First-principles data

Ti₂Ni₂GeSi in #160 was studied in GGA-PBEsol, where its calculated electronic band gap equals 0.71 eV. Within r2SCAN meta-GGA, LiHfIrGe in #216 (remark: without LO-TO splitting) is found to have an ω_max(Γ) of 392 1/cm. Within GGA-PBEsol, CsNaLiTaS₄ in #82 (at 2 GPa) is found to have a calculated smallest valence-to-conduction band gap at the same k-point of 2.561 eV. BaAs in #189 (on the lattice of BaSb) was studied in HSE06 hybrid DFT, where its calculated smallest valence-to-conduction band gap at the same k-point equals 1.105 eV. Within HISS+SOC, LaSeCl in Pnma is found to have a volume of 25.2 Å^3/atom. TiO2-II in Pbcn (-1.5% biaxial strain in the (001) plane, other dimensions held) was studied in DFT-LDA, where its strain energy equals 7.850 meV atom⁻¹ and its mean in-plane stress σ∥ (positive = tensile) equals -8.752 GPa. KSe in P63/mmc was studied in GGA-PBEsol, where its lowest optical phonon frequency at Γ (imaginary shown as negative) equals 40.08 1/cm. Within r2SCAN+D4, RbCuS in #139 (started as I-4m2) is found to have a formation enthalpy of -0.82 eV/atom. Na₂LiSb in #216 was studied in optB88-vdW, where its lowest optical phonon frequency at Γ (imaginary shown as negative) equals 105.7 1/cm. Within PET-OMat-S (machine-learned potential), Hf₂TaSn in #40 is found to have a S-wave velocity of the polycrystalline material of 1.560 km s⁻¹ and a θD from the mean sound velocity of 190.8 K. Within rVV10, BN in P-6m2 (remark: without LO-TO splitting) is found to have an ω_max(Γ) of 1329 1/cm. As measured, BN (hexagonal, AA' stacking, P63/mmc) has a highest zone-centre phonon of 1366 cm⁻¹ (Raman spectroscopy). SrSnN₂O₈ in #12 was studied in GGA-PBEsol, where its volume equals 11.7 Å^3/atom. PdCu₃ in #194 was studied in r2SCAN meta-GGA, where its electron-phonon resistivity at 300 K equals 3.0 uOhm cm. Within DFT-LDA, Rb₂TeBr₄ in #139 is found to have a lowest optical phonon frequency at Γ (imaginary shown as negative) of 22.12 1/cm. Within MACE-MPA-0 (machine-learned potential), Sc₄TiN₄ in #87 is found to have a formation enthalpy of -1.72 eV/atom. Within r2SCAN meta-GGA, K3RbMgAs2 in R3m is found to have a ρ of 2.230 g/cc, an average distance from each atom to its closest neighbor of 2.997 Å, an a of 5.936 Å, a c-axis length of 27.60 Å and an avg. NN distance at the Mg site (2 neighbors) of 2.458 Å. Within GGA-PBEsol, In₃GaAsPSb₂ in #8 (-1.5% biaxial strain in the (001) plane, other dimensions held) is found to have a lowest optical phonon frequency at Γ (imaginary shown as negative) of 30.46 1/cm. Within HISS+SOC, Ba₂ZnO₂Br₂ in #12 is found to have a hole effective mass (harmonic mean over directions) of 1.593 m₀, a G_Hill of 18.13 GPa, a VRH Young's modulus of 46.87 GPa, a maximum phonon frequency at Γ (simulation cell) of 711.4 1/cm, an isotropic Poisson ratio (VRH) of 0.292 and a longitudinal acoustic velocity (polycrystalline average) of 3.492 km s⁻¹. Within PET-OMAD-S (machine-learned potential), BaTiAs2O8 in P-3m1 is found to have a G_Hill of 27.87 GPa, a VRH Young's modulus of 73.32 GPa, a C11 of 143.2 GPa, a C12 of 98.17 GPa, a C13 of 25.66 GPa and a C33 of 76.68 GPa. CoPt₃ in #221 (+3% biaxial strain in the (001) plane, other dimensions held) was studied in HSE06 hybrid DFT, where its lowest optical phonon frequency at Γ (imaginary shown as negative) equals 93.73 1/cm. Within DD-r2SCANH, FrRb₂Ag₃As₂ in #166 is found to have a calculated electronic band gap of 2.20 eV. Within MACE-MPA-0+D3(BJ) (machine-learned potential), K₂LuGaO₄ in #10 (remark: without LO-TO splitting) is found to have an ω_max(Γ) of 544 1/cm. CaGe2Br6 in R-3m was studied in rVV10, where its bulk modulus equals 20 GPa. WRu3Al2 in P4/mmm was studied in r2SCAN meta-GGA (remark: without LO-TO splitting), where its ω_max(Γ) equals 365 1/cm.